Simulation summary

When Nb$_{2}$Si$_{3}$C$_{5}$ in P3m1, No. 156 is calculated with r²SCAN (remark: without LO-TO splitting), the highest optical phonon frequency at Γ is 809 1/cm. We ran QSGW on HfVF$_{6}$ (hafnium vanadium fluoride) in Fm$\bar{3}$m, No. 225 and found that its calculated energy band gap is 6.89 eV. When Zr$_{3}$N$_{2}$ (zirconium nitride) in R$\bar{3}$m, No. 166 ([1$\bar{1}$00] axis strained uniaxially by +1.2%) is calculated with r²SCAN, the average lateral strain is -0.265 %. We ran r²SCAN on MgZn$_{3}$S$_{2}$Te$_{2}$ in C2, No. 5 ([100] axis strained uniaxially by -0.8%) and found that its mean atomic volume is 24.6 Å^3/atom. When hexagonal diamond Si in P63/mmc is calculated with SCC-DFTB (tight binding), the mean atomic volume is 20.4 Å^3/atom. Experiment gives Si (Fd-3m) a volume of 20.02 Å³/atom (298 K, diffraction). We ran DD-RSH-CAM on YAlO$_{2}$S in P4mm, No. 99 and found that its calculated energy band gap is 5.45 eV. When intermetallic Zr$_{2}$Co in I4/mcm, No. 140 is calculated with r²SCAN+rVV10, the mean atomic volume is 18.2 Å^3/atom. In the lab, it shows a volume of 18.62 Å³/atom (diffraction). We ran HSE on Ag$_{8}$BC$_{3}$ in Pm$\bar{3}$m, No. 221 (remark: doubtful: it includes the strain energy of another functional's geometry) and found that its enthalpy of mixing ΔH$_{mix}$ from the Fm$\bar{3}$m end members Ag$_{2}$B and Ag$_{2}$C is -3.735 meV per atom. We ran r²SCAN on CsCaLaCl$_{6}$ (cesium calcium lanthanum chloride) in P312, No. 149 (at the lattice parameters of CsCaLaBr$_{6}$) (remark: without LO-TO splitting) and found that its highest optical phonon frequency at Γ is 228 1/cm. When TlMgAlCl$_{6}$ (thallium magnesium aluminum chloride) in P312, No. 149 is calculated with r²SCAN, the effective mass of electrons is 1.10 mₑ. When intermetallic LaYAgZn in F$\bar{4}$3m, No. 216 is calculated with SOGGA, the density of states within about 0.2 eV of the Fermi energy is 1.072 states/eV per atom, the average Fermi velocity is 2.995 10⁵ m/s, the G$_{Hill}$ is 24.13 GPa, the E$_{Hill}$ is 64.16 GPa, the C11 is 81.75 GPa and the C12 is 53.15 GPa. When NaAgYInI$_{6}$ in R3, No. 146 is calculated with LDA, the E$_{form}$ is -1.31 eV/atom. When GeSiN$_{2}$O in Cm, No. 8 ((001) biaxial strain, ε = +1.5%) is calculated with PET-MAD-S 1.6 (machine-learned potential), the mean atomic volume is 13.1 Å^3/atom. When CaMgAgY in F-43m is calculated with HSE, the C44 is 26.85 GPa, the ν (Hill average) is 0.292, the v$_{L}$ (polycrystal) is 4.035 km/s, the transverse elastic wave velocity in the polycrystal is 2.187 km/s and the Debye temperature derived from elastic moduli is 242.7 K. When intermetallic MnPt$_{5}$ in Cmmm, No. 65 ((010) biaxial strain, ε$_{∥}$ = +2%, ε$_{⊥}$ = 0) is calculated with r²SCAN (remark: doubtful: two programs disagree under PBEsol), the E$_{strained}$ − E$_{unstrained}$ is 18.77 meV per atom. We ran r²SCAN+D3(BJ) on ordered In$_{2}$Se$_{2.5}$S$_{0.5}$ in Cm, No. 8 ([010] axis strained uniaxially by -1.2%) and found that its E$_{strained}$ − E$_{unstrained}$ is 1.033 meV per atom and its uniaxial stress (+ tensile, − compressive) is -1.100 GPa.